According to PBE, potassium palladium chloride (K2PdCl4) in P4/mmm has a volume of 30.9 Å³/atom. When K2PdCl4 (P4/mmm) is measured, the volume is 28.77 Å³/atom (diffraction).
According to LAK, HfTiV2O8 in Imm2 has a magnetic moment of 0.17 μB/atom.
According to PET-MAD-S 1.6 (machine-learned potential), Al4N3P in Pm has a lowest optical phonon at the zone centre (negative if imaginary) of 181.8 cm⁻¹.
At the revPBE level, potassium yttrium hafnium oxide (KYHf2O6) in Amm2 shows a hole mass (harmonic mean over directions) of 1.709 m_e.
According to PBE, magnesium lanthanum yttrium oxide (MgLaYO4) in I4mm has an electron effective mass of 0.56 m_e.
At the PBEsol level, Mn2SeSO8 in Amm2 (spins alternating (100) planes) shows a volume of 12.5 Å³/atom.
According to PBE, HfSiO4 in F-43m ((001)-plane biaxial strain: -1.6%) has an energy relative to the unstrained cell of 2.944 meV/atom and a mean in-plane stress, positive in tension of -1.204 GPa.
At the PBEsol level, Zr3GeO8 in R-3m shows a density of 6.292 g/cm³, a mean distance to the nearest neighbour of 2.120 Å, a lattice constant a of 3.548 Å, a lattice constant c of 34.44 Å and a mean distance from the Ge site to its 8 nearest neighbours of 2.096 Å.
At the PBEsol level, hafnium titanium vanadium oxide (HfTi2VO8) in P-4m2 shows a magnetic moment of 0.08 μB/atom.
According to PBE, hafnium tantalum carbide (Hf2Ta3C5) in C2/m (-1% uniaxial strain parallel to [010]) has a volume of 11.6 Å³/atom.
At the BLYP level, scandium nitride (ScN) in P6_3mc (at the lattice parameters of InN) (remark: without LO-TO splitting) shows a highest zone-center phonon of 489 cm-1. In the lab, ScN (Fm-3m) shows a highest zone-centre phonon of 340.7 cm⁻¹ (film, spectroscopic ellipsometry).
At the PBEsol level, TiP in P63/mmc shows a formation energy of -1.28 eV/atom. Experiment gives it a formation enthalpy of -282.8 kJ/mol, or -1.466 eV/atom (298 K).